DFT results

We ran PW91 on Nb2Se3Te (P3m1, No. 156) (remark: doubtful) and found that its density of states within about 0.4 eV of the Fermi level is 0.770 states/eV per atom.
We ran PBEsol on WGeSi (Cm) and found that its shortest distance from W to its first shell of neighbours is 2.587 Å and its longest distance from W to its first shell of neighbours is 2.719 Å.
We ran SevenNet-l3i5 (machine-learned potential) on ZrTaC (P3m1, No. 156) (remark: without LO-TO splitting) and found that its top optical phonon is 575 cm⁻¹.
We ran PBE on Pb2TiMoO6 (Fm-3m, No. 225) and found that its energy of formation is -1.9 eV per atom.
We ran SCAN on rock-salt titanium(III) nitride (Fm-3m, No. 225) (at 10 GPa) and found that its density of states within about 0.2 eV of the Fermi level is 0.387 states/eV per atom and its mean Fermi velocity is 7.627 10⁵ m/s.
We ran r²SCAN on Sn2GeTe3 (P-3m1, No. 164) (remark: doubtful: the gap is so narrow that the bands may be crossed or inverted) and found that its computed smallest direct gap is 0.060 eV.
When orthorhombic calcium metagermanate perovskite is calculated with PBE, the volume is 11 Å³ per atom. Experiment gives it a volume of 10.32 Å³/atom (diffraction).
When Co3NiSi8 (I4/mmm, No. 139) (-2% biaxial strain in the (001) plane) is calculated with PET-OMat-S (machine-learned potential), the volume is 13 Å³ per atom.
When In2NSb (R3m, No. 160) is calculated with LDA, the volume is 23 Å³ per atom.
When Mn2AlP (P21, No. 4) is calculated with PBE, the mean distance from the P site to its 7 nearest neighbours is 2.421 Å.
We ran RPBE on C15 ZrFe2 (Fd-3m, No. 227) and found that its density of states within about 0.2 eV of the Fermi level is 0.744 states/eV per atom, its spin polarisation near the Fermi level is -16.42 % and its largest spin moment on one atom is 1.857 μB. Measurements on ZrFe2 (Fd-3m) find an ordered moment of 2.11 μB (for Fe, leaving out a diffuse negative magnetisation, at 4.2 K, by polarised neutron diffraction, on a single crystal).
We ran r²SCAN on Sn2S3Se (Imm2) and found that its volume is 25 Å³ per atom.
When Al2PBr (P4/mmm, No. 123) is calculated with PBEsol, the energy of formation is 0.1 eV per atom.
When InGa3O6 (R3) (-0.75% uniaxial strain along [0001]) is calculated with GLLB-SC, the computed band gap is 4.3 eV. In the lab, In0.5Ga1.5O3 (alloy, monoclinic beta-Ga2O3 type (dominant), C2/m) shows a band gap of 4.55 eV (film).
When Nb5MoC3N3 (P3m1) is calculated with PBEsol (remark: doubtful: it includes the strain energy of another functional's geometry), the energy of formation is -0.8 eV per atom.
We ran WC on HfTi3O8 (Cm, No. 8) (-1.2% biaxial strain in the (001) plane) and found that its hole mass (harmonic mean over directions) is 2.961 m_e.
We ran optB86b-vdW on TaTi3Si4 (Pmmm, No. 47) (+4.5% biaxial strain in the (001) plane) and found that its volume is 15 Å³ per atom.
We ran r²SCAN on Sr2HfGeO6 (Fm-3m, No. 225) and found that its energy of formation is -3.1 eV per atom.
We ran MACE-MPA-0 (machine-learned potential) on V2Mo2Ge3Si5 (Amm2, No. 38) and found that its shear modulus (Hill average) is 136.5 GPa, its Young's modulus (Hill average) is 331.2 GPa, its Poisson's ratio (Hill average) is 0.213, its longitudinal speed of sound in a polycrystal is 7.563 km/s, its transverse speed of sound in a polycrystal is 4.564 km/s and its elastic Debye temperature is 626.7 K.
When SnSi4Ge5 (I-4, No. 82) is calculated with AM05, the computed smallest direct gap is 1.045 eV.
We ran PBE on MnFeAl2 (P4/mmm, No. 123) and found that its density of states within about 0.2 eV of the Fermi level is 0.925 states/eV per atom, its mean Fermi velocity is 2.438 10⁵ m/s, its spin polarisation near the Fermi level is -74.99 % and its largest spin moment on one atom is 2.111 μB.
We ran PBEsol on anatase (titanium(IV) oxide) (remark: without LO-TO splitting) and found that its top optical phonon is 623 cm⁻¹. As measured, it has a highest zone-centre phonon of 639 cm⁻¹ (anatase, powder, Raman).
When a 2D slab of AsSbSTe2 (+0.8% biaxial strain in its plane) is calculated with LDA (remark: doubtful), the ionization potential is 6.0 eV.
When AgAu2Sn (Pmm2) (on the lattice of AgCu2Sn) is calculated with PBE, the density of states within about 0.2 eV of the Fermi level is 0.241 states/eV per atom.
We ran r²SCAN on In4P2AsSb (R3m, No. 160) (remark: without LO-TO splitting) and found that its top optical phonon is 319 cm⁻¹.
When Au3Ag2In2Si3 (Pm) is calculated with WC, the density of states within about 0.2 eV of the Fermi level is 0.343 states/eV per atom.
When 8H-carborundum (+1% uniaxial strain along [1-100], other dimensions held) is calculated with Vashishta (force field), the energy relative to the unstrained cell is 1.283 meV/atom and the uniaxial stress, positive in tension is 3.928 GPa.
We ran PET-OMat-S (machine-learned potential) on Ga3PNSb (Imm2, No. 44) and found that its energy of formation is -0.1 eV per atom.
When FeCo2Pt (Fm-3m, No. 225) (on the lattice of FeCo2Ge) is calculated with r²SCAN, the net moment is 1.8 μB per atom.
We ran r²SCAN on wurtzite gallium mononitride (-1% biaxial strain in the (0001) plane) and found that its volume is 11 Å³ per atom. Measurements on unstrained GaN (P63mc) find a volume of 11.52 Å³/atom (diffraction).
When Ga4TeSe2S (P3m1, No. 156) (P3m1 order with 12% unlike pairs) is calculated with r2SCAN+D3(BJ) (remark: doubtful: it includes the strain energy of another functional's geometry), the energy relative to the P3m1 order with 25% unlike pairs is 0.054 meV/atom.
We ran PBE on matlockite PbFCl (at 1 GPa) and found that its mean electron mass is 0.43 electron masses.